Simulation summary

V3Ta5 (space group P4/mmm), +2% biaxial strain in the (001) plane by DFT-PBEsol => volume per atom 16.2 A^3/atom
Mo₃WS₁₂ (space group Cm, no. 8) by r²SCAN+rVV10 => calculated electronic band gap 0.59 eV
Pt₆Cu₂Zn (space group Fmmm, no. 69) by DFT (LDA) => near-Fermi-level density of states (DOS, window half-width ≈ 0.2 eV) 0.886 states/eV per atom
SrAg2SnS3Se (space group P21) by DFT-r2SCAN => conduction-band effective mass 0.29 m₀
B11 TiAg (space group P4/nmm, no. 129), uniaxial strain ∥ [110]: -0.8% by EAM (force field) => volume per atom 17.7 A^3/atom; vs observed: unstrained TiAg (P4/mmm): volume = 17.17 Å³/atom (diffraction)
TaWAs₂ (space group Imm2, no. 44) by DFT-r2SCAN => mass density 12.77 g/cm3, average nearest-neighbour interatomic distance 2.574 angstrom, unit-cell parameter a 3.375 angstrom, lattice parameter b 13.56 angstrom, c-axis length 5.852 angstrom, average of the 6 shortest interatomic distances from the As site 2.583 angstrom
V₃SeS (space group Cmcm, no. 63) by r²SCAN+D3(BJ) (remark: doubtful) => near-Fermi-level density of states (DOS, window half-width ≈ 0.2 eV) 0.635 states/eV per atom
Rh5Ni (space group P-3m1) by DFT-PBEsol => mass density 12.13 g/cm3, average nearest-neighbour interatomic distance 2.605 angstrom, unit-cell parameter a 2.657 angstrom, c-axis length 12.83 angstrom, average of the 12 shortest interatomic distances from the Ni site 2.605 angstrom
BaZnCdGa₂ (space group Imm2, no. 44) by PET-OMAD-S (machine-learned potential) => Hill-averaged shear modulus G_H 24.54 GPa, Young's modulus E in the Hill approximation 62.90 GPa, ν_VRH 0.281, longitudinal sound velocity v_l (polycrystalline) 3.486 km s⁻¹, polycrystalline transverse sound velocity 1.922 km s⁻¹, Debye temperature Θ_D from the average sound velocity 225.1 K
Na3AlF6 (space group I4/mmm), at 20 GPa by DD-PBE0 => calculated electronic band gap 12.25 eV
In₃GaAs₄ (space group I4/mmm, no. 139), under 0.5 GPa pressure by DFT (LDA) => near-Fermi-level density of states (DOS, window half-width ≈ 0.2 eV) 0.554 states/eV per atom
CuSi (space group Immm, no. 71) by DFT (LDA) => near-Fermi-level density of states (DOS, window half-width ≈ 0.2 eV) 0.250 states/eV per atom, average v_F 8.502 10⁵ m/s
Sr₆Ca₆SnSi₅ (space group P-6, no. 174), +1.5% (0001) biaxial strain by DFT-PBEsol => volume per atom 30.7 A^3/atom
Mn₂Pt₅Co (space group P3m1, no. 156), +3% (0001) biaxial strain by PBEsol+DMFT => highest long-lived on-site d-electron moment in the paramagnetic (PM) phase 3.818 Bohr magnetons, maximum instantaneous local moment of a d shell 3.938 Bohr magnetons
Sr₃Cu₂O₅ (space group Immm, no. 71) by DFT-PBEsol => volume per atom 13.8 A^3/atom
PbCdSn2Se4 (space group Cmme) by DFT-PBEsol => E_form -0.46 eV per atom
TiNi₄S₄ (space group I-42m, no. 121) by WC => near-Fermi-level density of states (DOS, window half-width ≈ 0.2 eV) 0.821 states/eV per atom
Ba₄Hf₃O₁₀ (space group I4/mmm, no. 139), under uniaxial strain of -3% in the [001] direction, other dimensions fixed by DFT-HSE06 => average nearest-neighbour interatomic distance 2.206 angstrom, shortest bond length from O to its first coordination sphere 2.029 angstrom, first-shell O bond distance (max.) 2.078 angstrom
FePO (space group P2₁/c, no. 14) by DFT-PBEsol => net magnetization 0.33 μB per atom
MgHg2Hf3Ti3Ag3 (space group Cmm2), -0.5% uniaxial strain along [010] by DFT-r2SCAN => near-Fermi-level density of states (DOS, window half-width ≈ 0.4 eV) 0.571 states/eV per atom, energy relative to the unstrained structure 0.121 meV/atom, applied uniaxial stress (σ > 0 for tension) -0.340 GPa
SrPtPb (space group P2₁3, no. 198), +1.5% (001) biaxial strain by DFT-PBEsol => near-Fermi-level density of states (DOS, window half-width ≈ 0.4 eV) 0.525 states/eV per atom, energy relative to the unstrained structure 2.633 meV/atom, average in-plane stress (tensile positive) 0.977 GPa
WPt₇ (space group I4/mmm, no. 139) by DFT-r2SCAN => volume per atom 15.4 A^3/atom
MgLa₄Ag₂Zn (space group R-3m, no. 166), cell parameters taken from MgSc₄Ag₂Zn by DFT-r2SCAN => average nearest-neighbour interatomic distance 2.879 angstrom, average first-shell bond length around the La site 3.082 angstrom
Cr₂OSBr₂ (space group Pmmn, no. 59), under 1 GPa pressure by HISS => calculated electronic band gap 2.68 eV
MnRh₂In₄ (space group P4/mmm, no. 123) by DFT-r2SCAN => volume per atom 18.8 A^3/atom
MgPb₃TeS₂Se (space group P1, no. 1), under 1 GPa pressure by vdW-DF-cx => hole conductivity effective mass (directional harmonic mean) 0.259 m₀
CsLuZnF₆ (space group P312, no. 149) by DFT-PBEsol (remark: without LO-TO splitting) => highest optical phonon frequency at Γ 470 cm⁻¹
Rh₆NiCu (space group C2/m, no. 12) by DFT-PBEsol => volume per atom 12.9 A^3/atom
YTlB₂O₆ (space group R-3, no. 148) by DFT-HSE06 => calculated minimum direct energy gap 4.729 eV
ZrRuCoAl (space group F-43m, no. 216) by MACE-MPA-0 (machine-learned potential) (remark: without LO-TO splitting) => highest optical phonon frequency at Γ 296 cm⁻¹
Cs₂LuInI₆ (space group P4/mmm, no. 123), P4/mmm ordered phase, 67% dissimilar pairs by DFT-PBEsol => volume per atom 47.1 A^3/atom
ScRu2P2 (space group I4/mmm) by PET-MAD-S 1.6 (machine-learned potential) => volume per atom 14.6 A^3/atom